Calculated properties

crystal	space group	system	method	remark	result	measured
B1 lanthanum arsenide	-	+1% uniaxial strain along [111]	PBEsol	without LO-TO splitting	highest optical phonon frequency at Γ 132 cm⁻¹	-
monoclinic Pb₂SiN₂Cl₂	#12	-	rVV10	-	volume 22 Å³ per atom	-
Sn2Ge7C3	P3m1	-	MACE-MPA-0 (machine-learned potential)	without LO-TO splitting	highest optical phonon frequency at Γ 701 cm⁻¹	-
orthorhombic Sr₂PbHfO₆	#25	-	PBE	-	conduction-band effective mass 0.26 m0	-
hexagonal NaW₃O₉	#191	-	PBEsol	-	volume 14 Å³ per atom	-
monoclinic Sn₂Pt₂S₇Se	#8	-	PET-OMAD-S (machine-learned potential)	-	formation enthalpy -0.4 eV per atom	-
SnReSe4	P2/m	-	LDA	doubtful: it includes the strain energy of another functional's geometry	formation enthalpy -0.2 eV per atom	-
Pd3Bi2AlCl2	I-4m2	-	PBE+D3(BJ)	-	lattice parameter a 3.620 Å; cell length c 26.60 Å; D_calc 7.958 g/cm3; ⟨dNN⟩ 2.699 Å; min. Cl–1NN distance 2.774 Å; longest Cl–neighbour distance in the first coordination sphere 2.774 Å	-
orthorhombic Ag₅PS₄Cl₂	#38	-	PBEsol	without LO-TO splitting	highest optical phonon frequency at Γ 500 cm⁻¹	-
trigonal palladium ditelluride (PdTe₂)	#164	-3% biaxial strain in the (0001) plane, other dimensions held	PET-OMAD-S (machine-learned potential)	-	total energy per atom referenced to zero strain 26.33 meV per atom; avg. in-plane stress (+ = tension) -6.142 GPa	-
tetradymite-type Sb₂SeTe₂	-	+0.75% biaxial strain in the (0001) plane	LDA	-	volume 29 Å³ per atom	unstrained Sb2SeTe2 (R-3m): volume = 30.32 Å³/atom (302 K, diffraction)
monoclinic Mo₂Re₂S₅Se₃	#6	-	PBE+D3(BJ)	-	mean density of states in a window of roughly ±0.4 eV centred on EF 0.428 states/eV per atom	-
In2Ga2P3Sb	Amm2	Amm2 order	PBEsol	-	lattice parameter a 4.082 Å; b lattice parameter 8.258 Å; cell length c 11.73 Å; D_calc 4.903 g/cm3; ⟨dNN⟩ 2.463 Å	-
rhombohedral potassium niobate	-	-	PET-MAD-S 1.6 (machine-learned potential)	-	lowest zone-center optical phonon frequency (negative if imaginary) 186.9 cm⁻¹	-
Hf2Nb2CN3	I4/mmm	at 10 GPa	r2SCAN	-	lattice parameter a 4.447 Å; ⟨dNN⟩ 2.180 Å; average nearest-neighbor distance at the 6-coordinate Hf site 2.223 Å	-
In₂SbF	-	freestanding sheet	HSE06	-	calculated minimum direct band gap 1.415 eV	-